Computed values

According to r2SCAN, TaSiC₂ (P3m1) ((0001) plane strained biaxially by -1.6%) has a strain normal to the (0001) plane of 1.026 %.

At the PBEsol level, CoAg₂AuIn₂ (P3m1) shows a density of states within about 0.2 eV of the Fermi level of 0.662 states/eV per atom, a spin polarisation near the Fermi level of -55.41 % and a largest spin moment on one atom of 1.013 μB.

At the PBEsol level, PtCu₂ (P3̄m1) shows a volume of 12.9 Å³/atom.

According to PBEsol, Pu2InGe (P4/mmm) (remark: not the ground state) has a highest zone-centre vibration of the computed cell of 156.7 cm⁻¹ and a largest spin moment on one atom of 5.170 μB.

According to PET-OMat-S (machine-learned potential), TiCo₂IrSi₅ (P3m1) (remark: without LO-TO splitting) has a highest zone-center phonon frequency of 343 cm-1.

According to BEEF-vdW, La₃Y₂GaO₉ (P3m1) (remark: doubtful) has a hole mass (harmonic mean over directions) of 7.473 m_e.

At the r2SCAN+rVV10 level, HfSnPt₂Se₈ (P2/m) ((001) plane strained biaxially by -0.75%) shows an energy relative to the unstrained cell of 1.239 meV/atom and a mean in-plane stress, positive in tension of -1.074 GPa.

According to HSE06, Pb4Hg3S6Se (R3m) (on the lattice of Cd4Hg3S6Se) has a calculated band gap of 0.52 eV.

According to WC, NbAg₇ (Fm3̄m) has a volume of 17.0 Å³/atom.

At the SCAN level, Sr₂HfTiSe₆ (P4mm) (at 1 GPa) shows a density of states within about 0.2 eV of the Fermi level of 0.141 states/eV per atom.

At the PET-OMat-S (machine-learned potential) level, Re₃Ru (Imm2) (uniaxial strain ε = -3.6% along [001]) shows a volume of 14.5 Å³/atom.

At the WC level, PdPt₇Sn (Imm2) (remark: doubtful: it includes the strain energy of another functional's geometry) shows a formation energy of -0.16 eV/atom.

According to r2SCAN, wurtzite MgO (P63mc) has a volume of 11.7 Å³/atom. When MgO (Fm-3m) is measured, the volume is 9.35 Å³/atom (300 K, diffraction).

At the HSE06 level, akimotoite (MgSiO3) (R-3) (-3% biaxial strain in the (11-20) plane) shows a calculated smallest direct gap of 8.645 eV, a median energy of the optical transitions of 16.10 eV, an energy relative to the unstrained cell of 23.93 meV/atom and a mean in-plane stress, positive in tension of -14.99 GPa. In experiments on unstrained MgSiO3 (enstatite, Pbca), the band gap is 8.8 eV (300 K, normal-incidence specular reflectance).

At the r2SCAN level, TiSi₄C₅ (R3m) (uniaxial strain ∥ [11̄00]: +2%, transverse dimensions constant) shows a hole mass (harmonic mean over directions) of 0.805 m_e, an energy relative to the unstrained cell of 5.823 meV/atom and a uniaxial stress, positive in tension of 8.591 GPa.

At the WC level, SiS₂ (P6₃22) shows a calculated smallest direct gap of 1.737 eV.

At the HSE06 level, Ga₆PAs₅ (C2) shows a shortest distance from As to its first shell of neighbours of 2.446 Å and a longest distance from As to its first shell of neighbours of 2.462 Å.

According to HSE06, Ba4BiI5 (Immm) (remark: doubtful: the differences between the cells may be largely numerical noise or rounding) has a calculated band gap of 1.88 eV.

According to HSE06, BaSb5O8 (P4/m) has a calculated band gap of 0.00 eV.

At the PBEsol level, Rb2TlBr3 (Immm) shows a lowest optical phonon at the zone centre (negative if imaginary) of 28.16 cm⁻¹, a mean electronic relative permittivity of 3.280 and a long-wavelength refractive index (mean over directions) of 1.811.

According to LDA, C₃₄H₄₂N₆NiS₄ (P1̄) (at 1 GPa) (remark: doubtful: the cell isn't fully relaxed) has a calculated smallest direct gap of 0.593 eV.

According to r2SCAN, ScIn2S4 (Imma) (+4.5% shear strain between [100] and [001]) has a density of states within about 0.4 eV of the Fermi level of 0.401 states/eV per atom, an energy relative to the unstrained cell of 4.128 meV/atom and a shear stress of 1.250 GPa.

According to SCAN+rVV10, YAg₂Ga₂ (I4/mmm) (at 10 GPa) has a density of states within about 0.2 eV of the Fermi level of 0.469 states/eV per atom.

At the MS1 level, Mn (Im-3m) (at 10 GPa) (remark: doubtful) shows a net magnetic moment of 0.00 μB/atom.

According to PET-OMAD-S+D3(BJ) (machine-learned potential), In₂GaAl₂BAs₆ (P1) (ordered P1 structure with 55% unlike-atom pairs) has a formation energy of -0.11 eV/atom.

At the MACE-MPA-0 (machine-learned potential) level, Cs₂YbBrCl₃ (Cmcm) shows a shear modulus (Hill average) of 9.74 GPa, a Young's modulus (Hill average) of 24.23 GPa, a highest zone-centre vibration of the computed cell of 248.4 cm⁻¹, an energy relative to the Immm order of -27.95 meV/atom, a Poisson's ratio (Hill average) of 0.244 and a longitudinal speed of sound in a polycrystal of 2.716 km/s.

According to PBEsol, LaCuO₃ (R3̄c) has a volume of 11.3 Å³/atom. When it is measured, the volume is 11.54 Å³/atom (diffraction).

At the r2SCANh level, Na₂TaVS₄ (P6̄) shows an onset of strong absorption (10 per μm) of 1.716 eV, a reflectance at 589 nm of 42.69 %, a refractive index at 589 nm of 4.083, an extinction coefficient at 589 nm of 1.631, a refractive index at 193 nm of 2.211 and an extinction coefficient at 193 nm of 1.628.

According to HSE06, MgYCu₄ (F4̄3m) has a density of states within about 0.2 eV of the Fermi level of 0.327 states/eV per atom.

At the r2SCAN level, SbAl₄PAs₄ (Imm2) shows a formation energy of -0.37 eV/atom.

At the HSE06 level, SrCaZr₃O₈ (Cm) shows a mean electron effective mass of 1.12 m_e.

At the PBEsol level, ZrSn₃S₄Te₄ (C2) shows a density of states within about 0.4 eV of the Fermi level of 0.371 states/eV per atom.